First-principles data

Formula	Symmetry	Case	Method	Remark	Result	measured
AlBNP	P-6m2, #187	-	HSEsol	-	computed band gap 0.41 eV	-
Sn3Se2	P21/m, #11	at the lattice parameters of Sn3Te2	GGA-PBE	doubtful: the gap is so narrow that the bands may be crossed or inverted	computed band gap 0.10 eV	-
K2FeCoSe4	C2	-2.4% biaxial strain in the (001) plane	GGA-PBE	-	mean atomic volume 26.4 Å³/atom	-
PbCdSSe	Pmm2, #25	-	PET-OMat-S (machine-learned potential)	-	min. optical phonon freq. at Γ (imag. as negative) 39.56 cm⁻¹	-
LuAg2	I4/mmm	-	GGA-PBE	-	min. optical phonon freq. at Γ (imag. as negative) 108.3 cm⁻¹	-
GeSi3O8	P3, #143	pressurized to 3 GPa	GGA-PBE	-	computed direct band gap 5.044 eV	-
Cu4ICl3	P-43m, #215	(111) biaxial strain, ε = -3%	optB88-vdW	-	orientationally averaged effective hole mass (harmonic average) 0.697 m_0; elastic strain energy 7.867 meV atom⁻¹; direction-averaged in-plane stress σip (positive for tension) -1.696 GPa	-
Na4B2O5	C2/c	+2% biaxial strain in the (100) plane	GGA-PBE	-	ε(0) 7.9	-
Pt4S3Se5	P3m1, #156	(0001) biaxial strain, ε = -0.8%	PBE+D3(BJ)	-	mean atomic volume 18.6 Å³/atom	-
LaMnZn2	P4/mmm, #123	nonmagnetic calculation	GGA-PBEsol	-	lattice parameter a 3.147 Å; unit-cell parameter c 6.953 Å; volumetric mass density 7.829 g cm⁻³; mean distance to the closest neighbouring atom 2.657 Å	-
TaW3S8	Cm, #8	(100) biaxial strain, ε = +1%	LDA	doubtful	density of electronic states g(E) within roughly 0.4 eV on either side of the Fermi level 0.215 states/eV per atom	-
Mn3Fe3Sn2	P4mm	-	GGA-PBEsol	-	volumetric mass density 8.887 g cm⁻³; mean distance to the closest neighbouring atom 2.635 Å; lattice parameter a 3.773 Å; unit-cell parameter c 7.480 Å; mean distance d_avg of the 12 nearest atoms from the Fe site 2.651 Å	-
Zr3Ge3N8	C2, #5	(100) biaxial strain, ε = +1%	GGA-PBEsol	-	orientationally averaged effective hole mass (harmonic average) 0.940 m_0; elastic strain energy 1.140 meV atom⁻¹; direction-averaged in-plane stress σip (positive for tension) 1.538 GPa	-
CaTi2O4	Cmcm, #63	-0.8% strain applied along the [010] axis	PET-OMat-S (machine-learned potential)	-	mean atomic volume 10.9 Å³/atom	unstrained CaTi2O4 (Cmcm): volume = 10.87 Å³/atom (diffraction)
TaAs2	C2/m, #12	(010) biaxial strain, ε = +1.6%	GGA-PBEsol	-	elastic strain energy 9.042 meV atom⁻¹; direction-averaged in-plane stress σip (positive for tension) 5.077 GPa	-
InGaN2	P-4m2	+3.6% shear strain between [110] and [001]	GGA-PBEsol	-	elastic strain energy 5.652 meV atom⁻¹; σ_shear 3.781 GPa	-